First-principles data

| Compound | Space group | Case | Method | Remark | Volume per atom [Å3/atom] | expt. |
|---|---|---|---|---|---|---|
| Al2 B5 N6 P1 | R3m, rhombohedral | +3% biaxial strain parallel to (0001) | GFN1-xTB (tight binding) | - | 8.7 | - |
| Al3 Pt1 Ti2 | Cmmm, orthorhombic | - | PET-OMat-S (machine-learned potential) | - | 15.6 | - |
| Al2 In2 P1 Sb3 | R3m, rhombohedral | - | MACE-MPA-0 (machine-learned potential) | - | 30.0 | - |
| O4 Pb1 Sr2 | I4/mmm, tetragonal | - | hybrid DFT (HSE06) | - | 16.1 | O4 Pb1 Sr2 (Pbam): volume = 15.47 Å³/atom (diffraction) |
| Ru1 V5 | Cmmm, orthorhombic | -1.5% biaxial strain parallel to (100) | SG4 | - | 12.8 | - |
| MgPtP | P-6m2 | - | DFT (r2SCAN) | - | 17.0 | - |
| Al4 S1 Sb4 Zn1 | R3m, rhombohedral | - | HISS | - | 27.3 | - |
| Pb3SeTe2 | Immm | - | DFT (PBEsol) | - | 31.7 | - |
| LaIrNi | P-6m2 | - | DFT (PBEsol) | - | 19.8 | - |
| Ag5 Sn1 | P6̄2m, hexagonal | +2% biaxial strain parallel to (0001) | PET-OMat-S (machine-learned potential) | - | 19.2 | - |
| Pt3 S8 Zr1 | P3̄m1, trigonal | - | BEEF-vdW | doubtful: it relaxed to a cell whose proportions differ from the given one's by over 8% | 22.4 | - |
| Sc4InB2S | P-6m2 | - | DFT (PBEsol) | - | 17.6 | - |